| crystal | symmetry | system | method | result | expt. |
|---|---|---|---|---|---|
| Ta$_2$W$_2$Mo | I4mm, no. 107 | +1% biaxial strain parallel to (001) | EAM (force field) | elastic strain energy 3.828 meV/atom; average in-plane stress (tensile positive) 3.677 GPa | - |
| ordered W$_{0.5}$Mo$_{0.5}$S$_{0.75}$Te$_{1.25}$ | Pm, no. 6 | - | rev-vdW-DF2 | V/N 22.5 Å^3/atom | - |
| ordered GeS$_{0.5}$Se$_{0.5}$ | Pmc2$_1$, no. 26 | +3% biaxial strain parallel to (001) | GW (G0W0 from PBE) | calculated E$_g$^dir 1.588 eV | unstrained GeS0.5Se0.5 (alloy, Pnma): smallest direct gap = 1.38 eV (polarised absorption and photoreflectance) |
| Ti$_3$AlGe | Pm-3m, no. 221 | - | WC | V/N 19.8 Å^3/atom | - |